DFT results

According to DFT (PBEsol), a (100)-cut slab of AlGaMn4 (~8 Å slab cut parallel to {110} of the tetragonal parent structure, with Cd occupying the outermost Al sites) (remark: doubtful) has a DOS within ~0.2 eV of EF of 0.756 states/eV per atom and a highest spin moment of any atom of 1.592 Bohr magnetons. At the r2SCAN meta-GGA level, the (11-20) surface of anti-CdCl2-type Cs2O (R-3m) (10.3 Å film) shows an ionization potential of 2.16 eV. At the r2SCAN meta-GGA level, a Fe substitutional on Ru (site 1 of 2) in Ru3LaBa4O12 (C2/m, No. 12) (1 of 6 replaced) shows a cell parameter a of 10.24 Å, a b lattice parameter of 5.917 Å, a cell parameter along the c axis of 10.72 Å, an average distance from the dopant site to its 6 nearest neighbors of 1.928 Å and a ΔV/V (per-atom volumes) of -0.681 %. According to HSE12s, a (11-20) slab of ZrSc2N3 (P-3m1, No. 164) (9.5 Å thick film) has a WF of 2.23 eV. According to DFT (PBEsol), Mn2BaGe2 (I4/mmm, No. 139) has a cell parameter a of 4.025 Å, a cell parameter along the c axis of 12.45 Å, a D_calc of 6.463 g/cm^3, an average nearest-neighbor distance ⟨dNN⟩ of 2.591 Å and a shortest interatomic distance of 2.395 Å. Experimentally, Mn2BaGe2 (I4/mmm) has a = 4.47, c = 10.99 Å. According to r2SCAN meta-GGA, a Sb substitutional on Ir in A15 IrNb3 (1 of 8 replaced) has a cell parameter a of 5.165 Å, an average distance from the dopant site to its 12 nearest neighbors of 2.918 Å and a ΔV/V (per-atom volumes) of 0.906 %. According to r2SCAN meta-GGA, Mg7Zn2Al2 (C2/m) has a DOS within ~0.4 eV of EF of 0.351 states/eV per atom. At the rev-vdW-DF2 level, a (10-10) slab of Sn3Rh2IrSc3 (P-62m, No. 189) (19.2 Å thick film) shows a DOS within ~0.2 eV of EF of 0.712 states/eV per atom. At the HSE06 hybrid DFT level, Zn2CdMg2Se5 (Imm2, No. 44) shows a calculated band-gap energy of 2.38 eV. At the AM05 level, IrY3O7 (Cmcm, No. 63) shows a calculated band-gap energy of 0.00 eV. At the HSE06+D3(BJ) level, a neutral Br vacancy (site 2 of 2) in Ga2PbBr6 (R3) (36-atom cell, from the pure elements) (remark: doubtful: it includes the strain energy of another functional's geometry) shows an E_form of 3.09 eV. According to DFT-LDA, IrRu2 (P-3m1, No. 164) has a DOS within ~0.2 eV of EF of 0.815 states/eV per atom. At the r2SCAN meta-GGA level, a (010) slab of Ca2N2I (C2/c, No. 15) (6.1 Å thick film) shows a WF of 2.51 eV. At the HSE12 level, a (001) slab of cobalt phosphoselenide (CoPSe) (Pbca, No. 61) (11.1 Å thick film) (remark: doubtful: it includes the strain energy of another functional's geometry) shows a γ_surf of 0.71 J m⁻². According to PBEsol+D3(BJ), a neutral Se vacancy in GeSe2 (I-42d) (30-atom cell, Ge-rich) (remark: doubtful: it includes the strain energy of another functional's geometry) has an E_form of 1.21 eV. According to DFT (PBEsol), a (001) slab of Mo2Ge3 (C2/m, No. 12) (8.0 Å thick film) has a γ_surf of 1.69 J m⁻². According to r2SCAN meta-GGA, Y2RuNi3Si4 (P-4m2) has a cell parameter a of 3.950 Å and a cell parameter along the c axis of 9.632 Å. According to r2SCAN+rVV10, a Pt substitutional on vanadium in tetragonal zircon bismuth vanadate (1 of 6 replaced) has a total spin moment per cell of 1 Bohr magnetons and a highest spin moment of any atom of 0.294 Bohr magnetons. According to DFT (PBEsol), the (100) surface of VCo5 (Cmmm) (8.7 Å film) (remark: doubtful) has a WF of 4.71 eV. According to DFT (PBEsol), a (110) slab of LiSb3O4Cl2 (Amm2, No. 38) (7.5 Å thick film) has an ionization potential of 6.20 eV. At the r2SCAN meta-GGA level, a Se substitutional on As (next to 4 Ga) in Ga4BAs5 (I-4, No. 82) (1 of 15 replaced) shows a substitutional energy of 0.83 eV. According to DFT-LDA, a Zn substitutional on Ge (4-fold site) in GaNi4Sc2Ge3 (P-4m2, No. 115) (1 of 12 replaced) has a DOS within ~0.4 eV of EF of 0.660 states/eV per atom. At the HISS level, osmium ditelluride (OsTe2) (Pnnm, No. 58) shows a calculated min. direct gap of 1.828 eV. According to PET-OMAD-S (machine-learned potential), the (10-10) surface of Ca3Pd2Ga3Ge (P-62m) (12.6 Å film) has a γ_surf of 0.91 J m⁻².